crystal  symmetry  case  functional  remark  result  lab value
SnCu2SeTe2  Cmc2_1  -  BEEF-vdW  doubtful: it includes the strain energy of another functional's geometry  enthalpy of formation -0.1 eV per atom  -
L12 Fe3Pt  Pm-3m  -  vdW-DF-cx  -  density of electronic states g(E) within roughly 0.4 eV on either side of the Fermi level 1.137 states/eV per atom; spin polarization P close to the Fermi level -52.33 %; largest atomic spin magnetic moment 2.703 Bohr magnetons  ordered moment = 2.7 μB (ordered fcc, for Fe)
SbTaO4  Cmc2_1  -  DFT (PBEsol)  without LO-TO splitting  ω_max(Γ) 894 1/cm  -
CuNiIn2  P4/mmm  using the Mg2NiCu cell parameters  HSEsol  -  computed VBM–CBM gap 0.0 eV  -
AlB2N3  Imm2  under an applied pressure of 6 GPa  r2SCAN meta-GGA  -  d_max from B to its first coordination shell 1.626 Å; dilatation ΔV/V -1.867 %  -
NbSrNO2  P4mm  -  r2SCAN meta-GGA  -  enthalpy of formation -2.6 eV per atom  -
GaRhFeZr  F-43m  (001) plane strained biaxially by +0.75%  LDA (VWN)  -  density of electronic states g(E) within roughly 0.2 eV on either side of the Fermi level 0.185 states/eV per atom; average band velocity magnitude at EF 2.809 10⁵ m/s  -
PdV  P4/mmm  -  MACE-MPA-0 (machine-learned potential)  -  elastic stiffness constant C44 103.7 GPa; polycrystalline Poisson's ratio ν (Hill average) 0.310; polycrystalline P-wave velocity 5.540 km s⁻¹; speed of sound (shear waves, polycrystal) 2.906 km s⁻¹; Debye temperature derived from elastic moduli 399.7 K  -
In2NiS4  C2/m  -  r2SCAN+rVV10  -  magnetization M 0.0 Bohr magnetons per atom  -
AgNa3Br3I  Cm  -  r2SCAN meta-GGA  without LO-TO splitting  ω_max(Γ) 178 1/cm  -
RbGe  P-62m  -  DFT (PBEsol)  -  lowest optical-branch frequency at the BZ center (negative for an imaginary mode) 20.11 1/cm  -
W2RuPt  P4/mmm  -  SOGGA  -  lowest optical-branch frequency at the BZ center (negative for an imaginary mode) 126.6 1/cm  -
W2SnSe6  C2/m  -  r2SCAN+rVV10  -  lowest optical-branch frequency at the BZ center (negative for an imaginary mode) 60.98 1/cm  -
cinnabar-type CdTe  -  under uniaxial strain of -0.5% in the [1-100] direction  WC  -  computed VBM–CBM gap 0.0 eV  unstrained CdTe (F-43m): band gap = 1.45 eV (bulk)
Lu3YS8  P1  -  PBE0  -  computed VBM–CBM gap 3.5 eV  -
Bi2IrLiO6  R3  (11-20) plane strained biaxially by -3.6%  PET-OMat-S (machine-learned potential)  without LO-TO splitting  ω_max(Γ) 622 1/cm  -
Li4H2O2BrCl  Pm  -  DFT (PBEsol)  -  computed minimum vertical band gap 3.849 eV  -
Zn3Al  R-3m  (0001) plane strained biaxially by -1.5%  r2SCAN meta-GGA  -  computed VBM–CBM gap 0.0 eV  -
rhombohedral Ni3C  -  (0001) plane strained biaxially by -1.2%  MACE-MPA-0 (machine-learned potential)  without LO-TO splitting  ω_max(Γ) 622 1/cm  -
B2NP  P-4m2  under uniaxial strain of +1% in the [001] direction  r2SCAN+D4  -  atomic volume 9 Å³/atom  -
BiTeO  I4/mmm  -  DFT (PBEsol)  -  bulk elastic modulus 70 GPa  -
RbPtO6Cl  P312  -0.5% uniaxial strain along [0001]  DFT (PBEsol)  -  lowest optical-branch frequency at the BZ center (negative for an imaginary mode) 67.08 1/cm; one-third of the trace of the high-frequency dielectric tensor 4.996; directionally averaged long-wavelength refractive index 2.235; birefringence (ne − no) -0.848  -
ordered In0.5Ga0.5Sb  P3m1  -  HSE06 hybrid DFT  -  computed VBM–CBM gap 0.0 eV  In0.5Ga0.5Sb (alloy, F-43m): band gap = 0.43 eV
Ru3LaSr2O9  P-3m1  -  r2SCAN meta-GGA  -  atomic volume 12 Å³/atom  -
SiC  Pnnm  under an applied pressure of 9 GPa  Tersoff (force field)  -  atomic volume 10 Å³/atom  SiC (24-layer polytype, R3m) at ambient pressure: volume = 10.37 Å³/atom (diffraction)
Mg2PbSnSe4  P2/m  on the lattice of Mg2PbSnS4  DFT (PBEsol)  -  mean nearest-neighbour (NN) spacing 2.703 Å; mean distance between the selenium site and the 6 closest atoms 2.773 Å  -
MnAg2AuS4  I-42m  -0.5% biaxial strain in the (001) plane  r2SCAN meta-GGA  -  density of electronic states g(E) within roughly 0.2 eV on either side of the Fermi level 0.490 states/eV per atom; spin polarization P close to the Fermi level 52.54 %; largest atomic spin magnetic moment 3.056 Bohr magnetons; E(ε) − E(0) 0.091 meV per atom; avg. in-plane stress (+ = tension) -0.166 GPa  -
PbGaTi4  P-6m2  -  r2SCAN meta-GGA  -  enthalpy of formation -0.3 eV per atom  -
CdZr5  P4/mmm  -  HSE06 hybrid DFT  doubtful: it includes the strain energy of another functional's geometry  enthalpy of formation 0.0 eV per atom  -
Cd3Mg2STe4  R3m  -  r2SCAN meta-GGA  -  ρ 4.751 g/cc; mean nearest-neighbour (NN) spacing 2.711 Å; cell length a 4.517 Å; length of lattice vector c 55.09 Å; mean distance between the magnesium site and the 4 closest atoms 2.737 Å  -
ordered Zn0.8Hg0.2S  R3m  -  revTPSS  doubtful: it includes the strain energy of another functional's geometry  enthalpy of formation -0.6 eV per atom  -
NbZrCN  P2_1/m  -  r2SCAN meta-GGA  -  electron-phonon coupling strength λ 0.729; electron MFP at room temperature 3.975 nm  -